First-principles data

| compound | space group | case | method | result | expt. |
|---|---|---|---|---|---|
| hexagonal Nb$_3$Se$_4$ | P6$_3$/m | - | HSE06 | calculated band gap 0.00 eV | band gap = 0 eV (a metal, no gap) |
| double perovskite LiLa$_2$SbO$_6$(010) slab | - | film thickness 11.5 Å | r²SCAN | γ$_{surf}$ 1.25 J/m² | - |
| tetragonal SrRh$_2$Ga$_2$(100) slab | I4/mmm | film thickness 6.5 Å | HISS+SOC | calculated band gap 0.00 eV | - |
| tetragonal Ni$_8$Sb | I4/mmm | - | r²SCAN | net spin moment 0.43 μB per atom | - |